{"compound": "Sc2Zr2Si3GeAs4", "space_group": "Fmm2, no. 42", "method": "PET-MAD-S 1.6 (machine-learned potential)", "arithmetic mean of the Voigt and Reuss shear moduli [GPa]": 32.79, "Young's modulus E in the Hill approximation [GPa]": 88.09, "frequency of the highest optical mode at Γ in the computed cell [1/cm]": 278.3, "VRH Poisson's ratio": 0.343, "longitudinal wave velocity of the polycrystalline aggregate [km s⁻¹]": 5.018, "transverse acoustic velocity v_T in polycrystalline form [km s⁻¹]": 2.453}
{"compound": "YAgAl", "space_group": "P-62m, no. 189", "method": "r2SCAN", "N(E) within ~0.2 eV of E_F [states/eV per atom]": 0.553}
{"compound": "NaLi2P", "space_group": "R3m, no. 160", "method": "PBEsol", "arithmetic mean of the Voigt and Reuss shear moduli [GPa]": 19.05, "Young's modulus E in the Hill approximation [GPa]": 45.92, "c11 [GPa]": 86.63, "c12 [GPa]": 16.76, "c13 [GPa]": 2.17}
{"compound": "Hf2PbN", "space_group": "P63/mmc", "method": "TM", "formation enthalpy [eV/atom]": -0.97}
{"compound": "SrSnP", "space_group": "P4/nmm, no. 129", "method": "r²SCAN+rVV10", "N(E) within ~0.2 eV of E_F [states/eV per atom]": 0.260}
{"compound": "PTaO4", "space_group": "Cm, no. 8", "method": "vdW-DF-cx", "reciprocal of the direction-averaged inverse hole effective mass [mₑ]": 1.752}
{"compound": "ScPt7", "space_group": "Fm-3m", "method": "HSE06", "incompressibility [GPa]": 241}
{"compound": "Rb2HgTe", "space_group": "Fm-3m, no. 225", "method": "rSCAN", "remark": "doubtful: it includes the strain energy of another functional's geometry", "formation enthalpy [eV/atom]": -0.86}
{"compound": "Y4InGa3Se2", "space_group": "Pm, no. 6", "method": "HSE06", "volume [Å3/atom]": 23.2}
{"compound": "Sc6SiGe2Se3", "space_group": "C2/m", "method": "PET-OMat-S (machine-learned potential)", "formation enthalpy [eV/atom]": -1.22}
{"compound": "MgHg2Te3", "space_group": "I-4m2, no. 119", "method": "PBEsol", "incompressibility [GPa]": 40}
{"compound": "SnGe4C7", "space_group": "P3m1, no. 156", "method": "r2SCAN", "formation enthalpy [eV/atom]": 0.81}
{"compound": "NaLiCdO2", "space_group": "P3m1, no. 156", "system": "+1.5% biaxial strain in the (11-20) plane", "method": "AM05", "volume [Å3/atom]": 13.0}
{"compound": "AlGaS2Te", "space_group": "Cc", "method": "r²SCAN+D4", "remark": "doubtful", "reciprocal of the direction-averaged inverse hole effective mass [mₑ]": 1.728}
{"compound": "Ti3Fe", "space_group": "Immm, no. 71", "method": "LDA", "lowest optical-branch frequency at the BZ center (negative for an imaginary mode) [1/cm]": 157.3}
{"compound": "ordered Mg0.5Cd0.5O", "space_group": "R3m, no. 160", "method": "PBEsol", "incompressibility [GPa]": 108}
{"compound": "B8 MgTe", "system": "+4.5% shear strain between [1-100] and [11-20]", "experimental value": "unstrained MgTe (F-43m): band gap = 3.6 eV", "method": "BEEF-vdW", "theoretical E_g^dir [eV]": 1.810}
{"compound": "LiScRhAs", "space_group": "F-43m, no. 216", "system": "on the lattice of LiScRhSb", "method": "r2SCAN", "theoretical E_gap [eV]": 0.00}
{"compound": "BaSr2Tl3S3Cl3", "space_group": "Cm", "system": "+1% biaxial strain in the (001) plane", "method": "HSE06", "theoretical E_gap [eV]": 3.37}
{"compound": "TiGeSi", "space_group": "C2/c, no. 15", "method": "HISS", "theoretical E_gap [eV]": 0.00}
{"compound": "CsKTe", "space_group": "R-3m", "method": "MACE-MPA-0 (machine-learned potential)", "volume [Å3/atom]": 52.3}
{"compound": "Ti3Fe2Zn", "space_group": "P4/mmm", "system": "at 5 GPa", "method": "rMS-RPBEl", "volume [Å3/atom]": 13.3}
{"compound": "cubic BAs", "system": "+2% biaxial strain in the (110) plane", "method": "GFN1-xTB (tight binding)", "E_strain [meV/atom]": 11.99, "mean in-plane normal stress in the tension-positive convention [GPa]": 7.098}
{"compound": "In3AuO6", "space_group": "P-1", "method": "PBEsol", "static dielectric constant": 14.2}
{"compound": "TiWAu", "space_group": "P-3m1, no. 164", "method": "OFR2", "volume [Å3/atom]": 16.1}
{"compound": "VOsSb", "space_group": "F-43m, no. 216", "method": "PBEsol", "arithmetic mean of the Voigt and Reuss shear moduli [GPa]": 54.35, "Young's modulus E in the Hill approximation [GPa]": 149.2, "c11 [GPa]": 273.0, "c12 [GPa]": 156.2, "c44 [GPa]": 51.82, "VRH Poisson's ratio": 0.373}
{"compound": "In3TaS4", "space_group": "I-43m, no. 217", "method": "PBEsol", "lowest optical-branch frequency at the BZ center (negative for an imaginary mode) [1/cm]": 24.76, "mean high-frequency relative permittivity": 9.352, "static refractive index n(0) averaged over directions": 3.058, "Δn (n_e − n_o)": 0.000}
{"compound": "Pb4Cd2SnTe7", "space_group": "R3m, no. 160", "method": "MACE-MPA-0 (machine-learned potential)", "formation enthalpy [eV/atom]": -0.38}
{"compound": "trigonal BaSi2", "space_group": "P-3m1", "system": "-1.5% biaxial strain in the (11-20) plane", "experimental value": "unstrained BaSi2 (P-3m1): volume = 25.20 Å³/atom (diffraction)", "method": "PBEsol", "volume [Å3/atom]": 23.9}
{"compound": "ScRuCo2C", "space_group": "P4/mmm", "system": "+1% biaxial strain in the (001) plane", "method": "optB88-vdW", "magnetization M [μB/atom]": 0.20}
{"compound": "MoW3Ir2Cu2", "space_group": "C222, no. 21", "method": "MACE-MPA-0 (machine-learned potential)", "incompressibility [GPa]": 314}
{"compound": "LaYBi2", "space_group": "R-3m", "method": "PBEsol", "formation enthalpy [eV/atom]": -1.01}